GdVO4 (space group I41/amd) (+1.5% uniaxial strain along [110], other dimensions held) was studied in DFT (PBEsol), where its maximum spin magnetic moment on a single atom equals 6.786 μ_B, its E_strain equals 1.173 meV per atom and its uniaxial tensile stress (negative in compression) equals 2.256 GPa. Within r2SCAN meta-GGA, hexagonal BaRh3Cd2 (space group P6/mmm) is found to have a DOS within ~0.2 eV of E_F of 1.067 states/eV per atom. Within MACE-MPA-0 (machine-learned potential), VRh2 (space group I4/mmm) (on the lattice of CrRh2) is found to have an arithmetic mean of the Voigt and Reuss shear moduli of 105.8 GPa, an E_VRH of 277.9 GPa, a C11 of 437.7 GPa, a C12 of 122.6 GPa, a C13 of 181.3 GPa and a C33 of 388.8 GPa. Within r2SCAN meta-GGA, Zr3MoRu2Si3 (space group Amm2) is found to have a distance from silicon to the furthest atom in its first coordination sphere of 2.824 Å. rhombohedral GaS (space group R-3m) (ε_biax = -1% in the (10-10) plane) was studied in MN12-SX, where its theoretical bandgap equals 2.54 eV. Measurements on GaS (3-layer polytype, R-3m) find a band gap of 2.55 eV (film, room-temperature photoluminescence). orthorhombic WB (under uniaxial strain of +1.6% in the [010] direction) was studied in PET-OMat-S (machine-learned potential), where its cell volume per atom equals 10.6 Å³ per atom. When unstrained WB (I41/amd) is measured, the volume is 10.27 Å³/atom (diffraction). Within r2SCAN meta-GGA, monoclinic HgSnSTe (space group P2/m) is found to have an avg. NN distance at the Hg site (6 neighbors) of 2.973 Å. trigonal Ti3VC2P2 (space group P-3m1) (+3.6% strain along [0001], no Poisson relaxation) was studied in r2SCAN meta-GGA, where its DOS within ~0.4 eV of E_F equals 0.455 states/eV per atom, its E_strain equals 18.20 meV per atom and its uniaxial tensile stress (negative in compression) equals 12.81 GPa. monoclinic MoSn3S6Se2 (space group C2/m) was studied in MACE-MPA-0 (machine-learned potential) (remark: without LO-TO splitting), where its ω_max(Γ) equals 283 cm^-1. Within r2SCAN meta-GGA, monoclinic Fe2Co2Cu5Au3 (space group Cm) (ε_biax = -1% in the (001) plane) is found to have a magnetic moment of 0.83 μ_B/atom. Within DFT-LDA, Li2HgSiSSe3 (space group Cm) (remark: doubtful: it includes the strain energy of another functional's geometry) is found to have an E_form of -0.77 eV atom⁻¹. V4AlSn (space group I422) (on the lattice of Ta4AlSn) was studied in HSE06 hybrid DFT, where its theoretical bandgap equals 0.00 eV.